Simulation summary

Crystal  Symmetry  Case  Functional  Remark  Result  observed
PdCuSn2  Pnnm  -  DFT-PBEsol  -  density of states within about 0.2 eV of the Fermi level 0.352 states/eV per atom  -
CoTi  Pm3̄m  -0.75% (001) biaxial strain  PET-OMat-S (machine-learned potential)  -  volume 13 Å³ per atom  -
AuTe₂I  Pmma  -2.4% [010] uniaxial strain  PBE+D3  -  theoretical band gap 0.0 eV  -
TiLaKO₄  P4/nmm  external pressure of 7.5 GPa  PET-OMat-S (machine-learned potential)  -  volume 14 Å³ per atom  TiLaKO4 (P4/nmm) at ambient pressure: volume 14.20 Å³/atom (298 K, diffraction)
CdHgTe2  P-4m2  +2% uniaxial strain along [100]  PW91  -  lowest optical phonon at the zone centre (negative if imaginary) 21.24 cm⁻¹  -
Al₂GaInAs₂Sb₂  Pm  -2.4% (001) biaxial strain  DFT-PBE  -  volume 27 Å³ per atom  -
Co₂Si  Pnma  -  DFT-PBE  -  net moment 0.2 μB per atom  -
NbW₂Ge₂Si₄  C2/m  -  DFT (LDA)  -  density of states within about 0.2 eV of the Fermi level 0.289 states/eV per atom  -
GaZn₂AgS₄  Pmn2₁  -  PBEsol+D3(BJ)  doubtful: it includes the strain energy of another functional's geometry  energy of formation -0.7 eV per atom  -
HfFe₂PbO₆  R3  -  HSE03  -  net moment 0.0 μB per atom  -
PdCo3  Fm-3m  -  DFT-PBEsol  -  volume 12 Å³ per atom  -
Cu₂NiCo  Imm2  +1.5% [001] uniaxial strain  SevenNet-0 (machine-learned potential)  -  energy relative to the unstrained cell 1.228 meV/atom; uniaxial stress, positive in tension 2.329 GPa  -
BN  F4̄3m  +1.2% [110] uniaxial strain  hybrid DFT (HSE06)  -  theoretical smallest direct gap 10.34 eV  BN (hexagonal layered, P63/mmc): smallest direct gap 6.36 eV (film, 300 K, photocurrent excitation spectroscopy)
ReWTe₄  P6̄m2  -  rev-vdW-DF2  -  bulk modulus 33 GPa  -
Fe2Co4AgSi  R-3m  -  PET-OMat-S (machine-learned potential)  without LO-TO splitting  top optical phonon 369 cm⁻¹  -
AuNaF₄  I4/mcm  -  SevenNet-l3i5 (machine-learned potential)  -  energy of formation -1.8 eV per atom  -
SnO  P4/nmm  cell parameters taken from PbO  rev-vdW-DF2  -  bulk modulus 17 GPa  SnO (P4/nmm): bulk modulus 35 GPa (powder, energy-dispersive X-ray diffraction under pressure)
SiGe₇  P3m1  -  DFT-PBE  doubtful: the gap is so narrow that the bands may be crossed or inverted  theoretical band gap 0.1 eV  -
Li₃Na₂F₅  I4/mmm  -  DFT-PBEsol  without LO-TO splitting  top optical phonon 603 cm⁻¹  -
WRe  Pm-3m  at 16 GPa  LAK  -  density of states within about 0.2 eV of the Fermi level 0.728 states/eV per atom  -
Zn₆PbS₇  R3m  -  DFT-PBE  -  energy of formation -0.7 eV per atom  -
SiSn  Pm3̄m  -  DFT-PBE  -  density of states within about 0.2 eV of the Fermi level 0.553 states/eV per atom; mean Fermi velocity 13.13 10⁵ m/s; energy relative to the R3m structure 307.2 meV/atom  -
MoTiLi₂O₆  R3̄  -  DFT (LDA)  -  density 4.378 g/cm³; mean distance to the nearest neighbour 1.914 Å; lattice constant a 5.010 Å; lattice constant c 13.28 Å; mean distance from the Ti site to its 6 nearest neighbours 1.932 Å  -
Ga₄NiCs₃  Pmmn  -  DFT-PBE  -  volume 39 Å³ per atom  -
cristobalite-type BAsO₄  I4̄  -1.5% (001) biaxial strain  HSE06@PBE  -  theoretical band gap 6.4 eV  -
GeTi₂O₄  Fd3̄m  -  SevenNet-l3i5 (machine-learned potential)  -  volume 12 Å³ per atom  -
AlCsSiO₄  P6₃  -  mBJ  doubtful  hole mass (harmonic mean over directions) 2.181 m_e  -
alpha-WO₃  P4/nmm  -  LAK  -  theoretical smallest direct gap 1.137 eV  WO3 (P21/c): smallest direct gap 3.5 eV (direct optical gap, photoelectrochemical)
Mo2CoNiSi2  R-3m  -  PET-OMat-S (machine-learned potential)  -  shear modulus (Hill average) 27.66 GPa; Young's modulus (Hill average) 78.92 GPa; elastic constant C11 200.7 GPa; elastic constant C12 176.9 GPa; elastic constant C13 160.8 GPa; elastic constant C33 214.9 GPa  -
V₃Nb₃S₈  Pm  -  WC  -  density of states within about 0.4 eV of the Fermi level 0.480 states/eV per atom  -
S  P3₁21  -  DFT (LDA)  -  volume 21 Å³ per atom  S (Fddd): volume 25.52 Å³/atom (diffraction)
ZnCdSSe  Pmm2  -  DFT-PBEsol  -  lattice constant a 3.997 Å; lattice constant b 4.047 Å; lattice constant c 5.776 Å; density 5.133 g/cm³; mean distance to the nearest neighbour 2.417 Å  -